DFT-r2SCAN gives TaVTi4Ga2 [I4/mmm, no. 139] (on the lattice of TaVMn4Ga2) a mean distance to the nearest neighbour of 2.641 Å and a mean distance from the Ti site to its 14 nearest neighbours of 2.815 Å.
DFT-r2SCAN predicts that Y2SbO2 [I4/mmm, no. 139] has a density of states within about 0.2 eV of the Fermi level of 0.128 states/eV per atom.
DFT-PBEsol gives Na3ZnF6 [C2/m, no. 12] a density of 3.225 g/cm³, a mean distance to the nearest neighbour of 2.036 Å, a lattice constant a of 9.670 Å, a lattice constant b of 5.651 Å, a lattice constant c of 5.613 Å and a β of the conventional cell of 123.5 °.
DFT-PBEsol predicts that SnTe [P42/mmc] has a theoretical band gap of 0.00 eV. In experiments on SnTe (Fm-3m), the band gap is 0.2 eV.
HISS+SOC gives NaIn3P2Te2 [P-4m2] (on the lattice of AgIn3P2Te2) a theoretical smallest direct gap of 1.767 eV.
PET-OMat-S (machine-learned potential) gives Ge5C [Imm2, no. 44] a volume of 19.3 Å³ per atom.
DFT (LDA) gives NbAl [Fd-3m] (on the lattice of WAl) a density of states within about 0.2 eV of the Fermi level of 0.785 states/eV per atom.
r2SCAN+SOC predicts that LaYPd2 [Fm-3m] has a formation energy of -0.81 eV per atom.
DFT-HSE06 predicts that K2Li2SnTe4 [Fmm2, no. 42] has a theoretical smallest direct gap of 1.967 eV.
DFT-r2SCAN gives Ni2VPO7 [Cm] a mean electron effective mass of 2.42 electron masses.
AM05 predicts that GaBNP [P3m1] has a density of states within about 0.2 eV of the Fermi level of 0.113 states/eV per atom.
BEEF-vdW gives In3GaAs3Sb [Pmm2, no. 25] a theoretical band gap of 0.00 eV.
DFT-HSE06 gives La2NiGaC [P4/mmm] a volume of 21.3 Å³ per atom.
EAM (force field) gives Zr2MoAu [Fm-3m, no. 225] a longitudinal speed of sound in a polycrystal of 4.378 km/s, a transverse speed of sound in a polycrystal of 1.592 km/s and an elastic Debye temperature of 197.0 K.
DFT-HSE06 gives ordered In0.5Al0.5Se [Cm, no. 8] a formation energy of -0.77 eV per atom.
DFT-r2SCAN predicts that FrTlInCl3 [Cmmm, no. 65] (remark: doubtful: the cell and its end members may not have kept one structure) has an energy of mixing from FrTl2Cl3 and FrIn2Cl3 in the I4/mmm structure of 0.311 meV/atom.